{"formula": "magnesium cadmium mercury sulfide (MgCdHgS3)", "sg": "#44", "xc": "DFT-r2SCAN", "volume [Å³ per atom]": 24.6}
{"formula": "Hf2ZrTiO8", "sg": "Cmm2", "xc": "HSEsol", "volume [Å³ per atom]": 11.8}
{"formula": "potassium magnesium bismuth chloride (KMgBiCl6)", "sg": "#149", "xc": "r2SCAN+D3(BJ)-ATM", "volume [Å³ per atom]": 29.4}
{"formula": "GeSi", "sg": "#166", "case": "+0.75% (0001) biaxial strain", "xc": "MACE-MPA-0 (machine-learned potential)", "volume [Å³ per atom]": 21.9}
{"formula": "AlBN2", "sg": "R3m", "xc": "DFT-PBEsol", "volume [Å³ per atom]": 8.2}
{"formula": "α-Sn", "xc": "optB88-vdW", "volume [Å³ per atom]": 36.6, "lab value": "volume = 34.19 Å³/atom (diffraction)"}
{"formula": "fergusonite LuNbO4", "case": "+1% (001) biaxial strain", "xc": "DFT-r2SCAN", "volume [Å³ per atom]": 12.0}
{"formula": "scandium lutetium tantalum oxide (ScLu2TaO7)", "sg": "#63", "xc": "DFT-HSE06", "volume [Å³ per atom]": 12.4}
{"formula": "ZrSc3Fe2Pd2 intermetallic", "sg": "#107", "xc": "PET-OMat-S (machine-learned potential)", "volume [Å³ per atom]": 16.8}
{"formula": "GaIn2Se2Te", "sg": "#156", "case": "uniaxially strained by +1.6% along [11-20]", "xc": "r2SCAN+D3(BJ)", "volume [Å³ per atom]": 30.0}
{"formula": "strontium palladium arsenide (Sr3PdAs4)", "sg": "#71", "case": "+1.2% (001) biaxial strain", "xc": "DFT-PBEsol", "volume [Å³ per atom]": 26.7}
{"formula": "cesium rubidium lanthanum iodide (CsRb2LaI6)", "sg": "#146", "xc": "DFT-r2SCAN", "volume [Å³ per atom]": 56.6}
{"formula": "P", "sg": "#38", "case": "+2% (001) biaxial strain", "xc": "rev-vdW-DF2", "volume [Å³ per atom]": 21.4, "lab value": "unstrained P (Cmce): volume = 19.03 Å³/atom (293 K, diffraction)"}
{"formula": "CaYPt4Zn2 intermetallic", "sg": "#187", "xc": "optB88-vdW", "volume [Å³ per atom]": 19.0}
{"formula": "PtAu5 intermetallic", "sg": "#65", "case": "-1.2% (100) biaxial strain", "xc": "DFT-PBEsol", "volume [Å³ per atom]": 16.5}
{"formula": "AlAsGa3P3", "sg": "#25", "xc": "DFT (LDA)", "volume [Å³ per atom]": 20.4}
{"formula": "CoIrGe2", "sg": "Pmn21", "case": "+1% uniaxial strain along [010]", "xc": "DFT-PBEsol", "volume [Å³ per atom]": 14.2}
{"formula": "ScBiS2", "sg": "C2/c", "xc": "DFT-r2SCAN", "volume [Å³ per atom]": 24.8}
{"formula": "Bi2S3SbSc6", "sg": "#12", "xc": "DFT-HSE06", "volume [Å³ per atom]": 21.5}
{"formula": "palladium selenide (PdSe2)", "sg": "#61", "case": "uniaxially strained by +2% along [100]", "xc": "optPBE-vdW", "volume [Å³ per atom]": 21.0, "lab value": "unstrained PdSe2 (Pbca): volume = 21.20 Å³/atom (diffraction)"}
{"formula": "KNaTl2Br4", "sg": "P2/m", "xc": "DFT-PBEsol", "volume [Å³ per atom]": 33.1}
{"formula": "Mg2Pd2Al intermetallic", "sg": "#71", "case": "uniaxially strained by +1.5% along [001]", "xc": "DFT-r2SCAN", "volume [Å³ per atom]": 17.5}
{"formula": "In3AlBi4 intermetallic", "sg": "#160", "xc": "DFT-HSE06", "volume [Å³ per atom]": 36.8}
{"formula": "yttrium scandium aluminum nitride (YSc2Al3N6)", "sg": "#164", "xc": "r2SCAN+rVV10", "volume [Å³ per atom]": 10.3}
{"formula": "calcium aluminum germanide (CaAl2Ge2)", "sg": "#164", "xc": "DFT-PBEsol", "volume [Å³ per atom]": 21.1, "lab value": "volume = 21.68 Å³/atom (293 K, diffraction)"}
{"formula": "F6GeKLa", "sg": "#143", "xc": "DFT-HSE06", "volume [Å³ per atom]": 16.0}
{"formula": "PbMgS2", "sg": "C2/m", "xc": "rVV10", "remark": "doubtful: it relaxed to a cell whose proportions differ from the given one's by over 8%", "volume [Å³ per atom]": 22.6}
{"formula": "Ag2Ga2SSe3", "sg": "#5", "case": "+0.8% (001) biaxial strain", "xc": "DFT-r2SCAN", "volume [Å³ per atom]": 24.0}
{"formula": "In4SSe2Te", "sg": "#6", "xc": "r2SCAN+D3(BJ)", "volume [Å³ per atom]": 30.7}
{"formula": "BaMgAuAg intermetallic", "sg": "#160", "xc": "LAK", "volume [Å³ per atom]": 29.3}
{"formula": "platinum aluminum boride (Pt6Al2B)", "sg": "#225", "xc": "DFT-PBEsol", "volume [Å³ per atom]": 14.2}
{"formula": "LaNiAl4Ge2", "sg": "R-3m", "case": "+2% biaxial strain in the (0001) plane", "xc": "DFT-HSE06", "volume [Å³ per atom]": 20.0}